[HSE06] GaN5O14 [I-4, tetragonal]: computed energy band gap = 3.83 eV
[r²SCAN] Pd3CuAl intermetallic [Cmmm, orthorhombic]: G-modulus = 56 GPa, Young's modulus of elasticity = 151 GPa
[r²SCAN] ScMg2Ag [Cmcm], face: (0 1 0): surface energy of the most stable (010) termination = 0.82 J/m2, WF of the (010) termination with the lowest surface energy = 3.55 eV
[r2SCAN+rVV10] ordered Mg0.5Hg0.5S [I-42d, tetragonal]: average volume per atom = 23.9 Å3/atom
[a fit to the RPA's screening (on r2SCAN's bands)] barium copper oxide (BaCu2O2) [I41/amd, tetragonal]: screening parameter = 1.31 Å⁻¹
[r²SCAN] WMn3Ni12 intermetallic [P4/mmm, tetragonal]: computed energy band gap = 0.00 eV
[r2SCAN+rVV10] bismuth copper telluride (BiCuTe2) [P3m1, trigonal]: mass density = 7.49 g/cm³, signed distance to the hull of all other phases (positive above) = 42 meV atom⁻¹, cohesion energy = 3.05 eV/atom
[r2SCAN+U] copper cadmium palladium oxide (Cu16Cd7PdO32) [I-4, tetragonal]: formation energy per atom = -0.80 eV/atom
[r2SCAN+rVV10] cesium lithium zirconium sulfide (Cs2Li2ZrS4) [C222, orthorhombic]: net magnetic moment μ = 0.00 Bohr magnetons per atom
[r²SCAN] Ruddlesden-Popper ZrBa2O4 [I4/mmm, tetragonal], neutral O-site vacancy: change in net spin moment caused by a single vacancy = 0.00 μB
[r²SCAN] CoRu5Al6 intermetallic [Cmmm, orthorhombic]: lowest energy change on exchanging the positions of two dissimilar atoms = 0.02 eV
[r2SCAN+rVV10] Cd5Te4Se [P3m1], (11-20) surface: E_surf = 0.33 J/m2
[r²SCAN] Ta3W2 intermetallic [I4/mmm, tetragonal]: formation energy per atom = -0.09 eV/atom
[band alignment in G0W0 (on r2SCAN's bands)] Ta2BiO6F(110) [Imma, orthorhombic] (remark: the crystal distorts in a learned potential): ionization energy (G0W0) = 8.30 eV, electron affinity χ at the G_0W_0 level = 4.25 eV, G0W0 driving force for photocatalytic hydrogen evolution at pH 7 = -0.22 eV, E(O2/H2O) − E_VBM (G0W0, pH 7) = 3.05 eV, lesser of the water reduction and oxidation margins at pH 7 from G_0W_0 band edges of the most stable face = -0.22 eV
[r2SCAN+rVV10] palladium telluride (Pd2Te3) [R-3m, rhombohedral], (0001)-oriented surface: E_surf = 0.35 J/m2
[r²SCAN] MoN2 [Fd-3m], (111) surface (remark: may be polar): E_surf = 1.39 J/m2
[r²SCAN] Hf2Ni intermetallic [I4/mcm, tetragonal]: average volume per atom = 17.7 Å3/atom [lab value: volume 17.95 Å³/atom (diffraction)]
[r2SCANh] GaLu15O16Se8 [Cm, monoclinic]: average volume per atom = 16.1 Å3/atom
[HSE06] silver magnesium fluoride (AgMgF3) [Pnma, orthorhombic]: computed direct gap Eg^dir = 4.26 eV
[r2SCANh] lanthanum bismuth nickel oxide (LaBi3Ni4O12) [P1, triclinic]: net magnetic moment μ = 0.00 Bohr magnetons per atom
[r²SCAN] Pd3Cu [I4/mmm]: mass density = 11.22 g/cm³, signed distance to the hull of all other phases (positive above) = 6 meV atom⁻¹, cohesion energy = 4.10 eV/atom, density of states at the Fermi energy = 1.06 per eV per atom
[PET-OMATPES scaled to r2SCAN, in a cluster expansion on structures that the potential relaxed and DFT didn't] L12 MnPt3 [Pm-3m]: order–disorder transition temperature from an MLIP-based cluster expansion scaled to DFT = 2920 K, complete disordering temperature (MLIP-based cluster expansion, scaled to DFT) = 3010 K, fractional antisite occupancy at 1000 K from a cluster expansion fitted to a machine-learning interatomic potential and scaled to DFT = 0.0 %, energy of ordering from an MLFF-trained cluster expansion scaled to density functional theory = 149 meV atom⁻¹
[r²SCAN] skutterudite Ru4BaSb12: net magnetic moment μ = 0.00 Bohr magnetons per atom
[r2SCAN+rVV10] La3Nd2Sn4 intermetallic [P21/c, monoclinic]: mass density = 6.77 g/cm³, signed distance to the hull of all other phases (positive above) = -2 meV atom⁻¹, density of states at the Fermi energy = 0.40 per eV per atom
[r²SCAN] strontium titanium nitride (Sr4TiN4) [P-1, triclinic], (011)-oriented surface: E_surf = 0.91 J/m2
[r2SCAN+U] Ca3Ni3As4O16 [P21/c, monoclinic]: max. atomic moment = 1.69 μB, magnetic polarization J = 0.00 T, energy gain of the FM state over the most stable alternative spin configuration = -3 meV per magnetic atom
[r²SCAN] Zn16Ti7SiO32 [C2/m], (22-1) surface: E_surf = 0.99 J/m2
[HSE06+D3] BaAg2MnV2O8 [P-3]: formation energy per atom = -2.06 eV/atom
[the study of a defect in DD-RSH-CAM (with r2SCAN+rVV10's lattice and size correction)] wurtzite CdS [P63mc], interstitial Al: DD-RSH-CAM depth of the defect's deepest level from the nearer band edge = 0.93 eV
[a search for surface states (r2SCAN+rVV10)] SnHgAg2TeS3 [Cm, monoclinic] (remark: a learned potential puts a cut that couldn't be used 0.06 J/m² lower; a narrow gap among heavy atoms, without spin-orbit coupling): computed surface Eg with a semi-local functional = 0.11 eV
[r²SCAN] Heusler AlNi2Sc(221), spin-paired calculation: work function Φ = 3.60 eV
[HSE06] Al2GeTe [I-42d]: computed direct gap Eg^dir = 1.63 eV